trigonal AsGaIn2Sb2 (P3m1), antimony-site tellurium (Te(Sb)) (next to 1 Ga and 3 In), site fraction 1/8
functional: r2SCAN
remark: doubtful
energy of substitution: -0.07 eV

HfTa (R-3m), (11-20) surface, 10.6 Å film
functional: PBE
electronic density of states near the Fermi level (within about 0.2 eV): 1.369 states/eV per atom

Ga4P3As (P-4m2), neutral P interstitial, 32-atom cell, from the pure elements
functional: optB88-vdW
remark: doubtful: it includes the strain energy of another functional's geometry
formation energy E_f: 3.79 eV

triclinic Ge2O8SiSn (P1)
functional: SevenNet-l3i5 (machine-learned potential)
highest zone-center phonon frequency of the computed cell: 961.8 cm⁻¹
enthalpy of mixing ΔH_mix from the C2 end members GeSiO4 and GeSnO4: -0.207 meV/atom

CuAu-type BiNa, (110) face, 12.2 Å slab
functional: optB88-vdW
E_vac − E_F: 3.75 eV

HfZrO4 (Pmmn), (010) surface, 7.2 Å film
functional: HSE06@PBE
calculated minimum vertical band gap: 5.501 eV

Ge2Sc2Se5 (P-3m1)
functional: rev-vdW-DF2
formation energy per atom: -1.04 eV per atom

NbS2 (R-3m), sheet, 1 layer
functional: r²SCAN+rVV10
electronic density of states near the Fermi level (within about 0.2 eV): 0.576 states/eV per atom

1T-tin(IV) selenide
functional: PBE+D3(BJ)
cell volume per atom: 25.6 Å3/atom
observed: volume 25.73 Å³/atom (diffraction)

L12 FePd3, iron-site gallium (Ga(Fe)), site fraction 1/8
functional: PBE
electronic density of states near the Fermi level (within about 0.4 eV): 0.990 states/eV per atom
spin polarisation near the Fermi level: -41.26 %
M_tot per cell: 30.18 μB
largest atomic spin magnetic moment: 3.289 μB

rhombohedral molybdenum(IV) sulfide, free-standing 2D crystal, 2-layer slab
functional: HSE06@PBE
remark: doubtful
E_vac − E_CBM: 3.81 eV
observed: MoS2 (P63/mmc): electron affinity 4 eV

tetragonal BCa3N3 (P4/mmm), nitrogen-site silicon (Si(N)) (next to 1 B), site fraction 1/12
functional: PBEsol
unit-cell parameter a: 3.565 Å
lattice parameter c: 8.312 Å
d_avg (doped site to nearest atom): 1.811 Å
change in average atomic volume: 5.678 %

NaI (Fm-3m)
functional: HSEsol
calculated band gap: 4.65 eV
observed: band gap 5.8 eV

tetragonal AlO8ScTaV (I-4)
functional: r2SCAN
ρ: 5.879 g/cm³
mean NN distance: 1.843 Å
unit-cell parameter a: 5.002 Å
lattice parameter c: 9.749 Å
mean separation ⟨d⟩ between scandium and its 8 closest neighbors: 2.235 Å
mean separation ⟨d⟩ between aluminum and its 8 closest neighbors: 2.151 Å

rhombohedral As5Ga4In (R3m)
functional: MACE-MPA-0 (machine-learned potential)
K_0: 58 GPa

SnSiO4 (P2)
functional: SevenNet-0+D3(BJ) (machine-learned potential)
formation energy per atom: -2.12 eV per atom

Mo2Co (I4/mcm), (101) surface, 7.4 Å film
functional: PBEsol
surface energy per unit area: 3.30 J/m^2

monoclinic Ag2CuSn (Pm)
functional: optB88-vdW
remark: doubtful: it includes the strain energy of another functional's geometry
formation energy per atom: 0.17 eV per atom

monoclinic Pt3Si4Ti (Pm), silicon-site gallium (Ga(Si)) (site 2 of 4), site fraction 1/16
functional: PBE
electronic density of states near the Fermi level (within about 0.4 eV): 0.503 states/eV per atom

tetragonal NTaV (P4/nmm)
functional: PET-OMat-S (machine-learned potential)
remark: without LO-TO splitting
maximum zone-center phonon frequency (no LO-TO splitting): 556 cm⁻¹

GeSiW, (010) surface slab, thickness ≈ 8 Å, indexed as {001} in the underlying tetragonal cell, Pd substituted for the outermost Ge
functional: PBE
E_vac − E_F: 4.42 eV

trigonal HgPt2Se3 (P-3m1), platinum-site gold (Au(Pt)) (6-fold site), with 12.5% gold
functional: r2SCAN
unit-cell parameter a: 7.487 Å
lattice parameter c: 5.361 Å
mean distance between the dopant and its 6 nearest neighbours: 2.639 Å
change in average atomic volume: 0.763 %

graphite (carbon) (P63/mmc), free-standing 2D crystal, 5-layer slab
functional: LDA
remark: doubtful
E_vac − E_F: 4.45 eV
observed: C (graphene, P63/mmc): work function 4.39 eV (monolayer, threshold X-PEEM)

hexagonal NiPdSi (P-62m), (10-10) face, 5.3 Å slab
functional: PBE
mean NN distance: 2.332 Å
film thickness (nucleus to nucleus): 3.966 Å
minimum nearest-neighbour distance: 2.283 Å